Computed values

In experiments on CaI2 (P-3m1), the formation enthalpy is -1.85 eV/atom (298 K).
Task: estimate the DFT (LDA) result for CaI2 [P42/mnm].
Answer: formation energy per atom -2.0 eV atom⁻¹

Q: What does DFT (LDA) give for Rb2ZnO2 [Ibam]?
A: The formation energy per atom is -1.5 eV atom⁻¹.

Q: What does DFT (LDA) give for TiSi2Se6 [P-31m]?
A: The formation energy per atom is -0.5 eV atom⁻¹.

Q: What does MACE-MPA-0 (machine-learned potential) give for FeNi5 [P-62m]?
A: The formation energy per atom is 0.0 eV atom⁻¹.

Task: estimate the DFT-r2SCAN result for ordered Cd0.8Hg0.2Te [R3m].
Answer: formation energy per atom -0.5 eV atom⁻¹

In experiments on GaAgS2 (I-42d), the formation enthalpy is -302.8 kJ/mol (298 K, EMF).
Q: What does DFT-HSE06 give for GaAgS2 [P3m1] (remark: doubtful: it includes the strain energy of another functional's geometry)?
A: The formation energy per atom is -0.5 eV atom⁻¹.

Task: estimate the r2SCAN+D3(BJ) result for Al4P2AsSb [R3m].
Answer: formation energy per atom -0.5 eV atom⁻¹

Q: What does RPA@r2SCAN give for AlZnBO4 [I-4]?
A: The formation energy per atom is -2.7 eV atom⁻¹.

Task: estimate the PET-OMat-S (machine-learned potential) result for VCu3S2Te2 [Cmm2].
Answer: formation energy per atom -0.4 eV atom⁻¹

Q: What does DFT-r2SCAN give for Mg5ZnO6 [P31m]?
A: The formation energy per atom is -2.7 eV atom⁻¹.

Task: estimate the DFT-PBEsol result for Cu2BiLaO2Te2 [P4mm].
Answer: formation energy per atom -1.2 eV atom⁻¹

Q: What does r2SCAN+SOC give for Mg2Ir2Al [Immm]?
A: The formation energy per atom is -0.5 eV atom⁻¹.

Task: estimate the MACE-MPA-0 (machine-learned potential) result for Sn4GeSe6 [C2/m].
Answer: formation energy per atom -0.4 eV atom⁻¹

When MgB2 (P6/mmm) is measured, the formation enthalpy is -51.5 kJ/mol (calorimetry).
Q: What does DFT-PBEsol give for AlB2-type MgB2 [P6/mmm]?
A: The formation energy per atom is -0.1 eV atom⁻¹.

Q: What does PET-OMAD-S (machine-learned potential) give for IrTiSr [P4/nmm] (remark: doubtful: it relaxed to a cell whose proportions differ from the given one's by over 8%)?
A: The formation energy per atom is -0.5 eV atom⁻¹.

Task: estimate the DFT-r2SCAN result for GaCu3Y2 [Cm].
Answer: formation energy per atom -0.4 eV atom⁻¹

Q: What does BEEF-vdW give for Y2CuZnP2O2 [P-4m2]?
A: The formation energy per atom is -1.8 eV atom⁻¹.

Q: What does DFT-r2SCAN give for ZnMgGeSiP4 [I-4]?
A: The formation energy per atom is -0.4 eV atom⁻¹.

Task: estimate the DFT-r2SCAN result for ordered In2S2.5Te0.5 [C2/m].
Answer: formation energy per atom -0.5 eV atom⁻¹

Q: What does DFT-r2SCAN give for B4P2AsSb [P-4m2]?
A: The formation energy per atom is -0.1 eV atom⁻¹.

Q: What does PET-OMAD-S (machine-learned potential) give for Ge3As4 [P-43m]?
A: The formation energy per atom is 0.0 eV atom⁻¹.

Q: What does DFT-r2SCAN give for Ga2In2ScN5 [Imm2]?
A: The formation energy per atom is -0.6 eV atom⁻¹.

Q: What does SCAN+rVV10 give for Zn3HgSe2Te2 [R3m]?
A: The formation energy per atom is -0.4 eV atom⁻¹.

Task: estimate the DFT (LDA) result for PdSr2 [I4/mcm] (remark: doubtful: it includes the strain energy of another functional's geometry).
Answer: formation energy per atom -0.4 eV atom⁻¹

Q: What does r2SCAN+rVV10 give for ordered Si0.1Ge0.9 [I-4m2]?
A: The formation energy per atom is 0.0 eV atom⁻¹.

Task: estimate the r2SCAN+rVV10 result for Ni4Pt4FeMn [P2/m] (remark: not the ground state).
Answer: formation energy per atom -0.1 eV atom⁻¹

Task: estimate the DFT-r2SCAN result for AgPtLa2 [P4/mmm].
Answer: formation energy per atom -0.7 eV atom⁻¹

Task: estimate the DFT-r2SCAN result for SnMgLi2Se3S [P1].
Answer: formation energy per atom -1.1 eV atom⁻¹

Q: What does MACE-MPA-0 (machine-learned potential) give for ScAl2Ga2N5 [R3m]?
A: The formation energy per atom is -1.1 eV atom⁻¹.

Task: estimate the r2SCAN+rVV10 result for CoTa4Si [I422].
Answer: formation energy per atom -0.4 eV atom⁻¹

Q: What does OFR2 give for CaY2InN [P4/mmm]?
A: The formation energy per atom is -1.1 eV atom⁻¹.

Task: estimate the WC result for W2CSi [Pmm2].
Answer: formation energy per atom 0.1 eV atom⁻¹